First-principles data

U₂TaWN₆ (space group C2/m)
functional: r2SCAN meta-GGA
heat of formation: -1.28 eV per atom

RbNbO3 (space group R3m)
functional: r2SCAN+rVV10
heat of formation: -2.77 eV per atom

AgPbF6 (space group P-1)
functional: r2SCAN+rVV10
heat of formation: -1.80 eV per atom

Tl₃MoCl₅ (space group C2)
functional: r2SCAN meta-GGA
heat of formation: -1.13 eV per atom

Pb3O4 (space group C2/m)
functional: r2SCAN meta-GGA
heat of formation: -1.12 eV per atom
lab value: Pb3O4 (red lead, P42/mbc): formation enthalpy = -171.7 kcal/mol (298 K)

AuBi₂I (space group R-3m)
functional: r2SCAN meta-GGA
heat of formation: -0.17 eV per atom

ZnMnO₂ (space group R-3m)
functional: r2SCAN meta-GGA
heat of formation: -1.69 eV per atom

GdPt (space group Pnma)
functional: GGA-PBE
heat of formation: -1.22 eV per atom
lab value: formation enthalpy = -218.6 kJ/mol (powder, direct synthesis calorimetry)

LiMgH4 (space group P4/mmm)
functional: r2SCAN meta-GGA
heat of formation: 0.01 eV per atom

AcSbSiO₆ (space group P312)
functional: r2SCAN meta-GGA
heat of formation: -2.71 eV per atom

V₃PTe₃ (space group P6₃/m)
functional: r2SCAN meta-GGA
heat of formation: -0.62 eV per atom

Hf3Pb2C2 (space group P-3m1), no spin
functional: r2SCAN meta-GGA
heat of formation: -0.69 eV per atom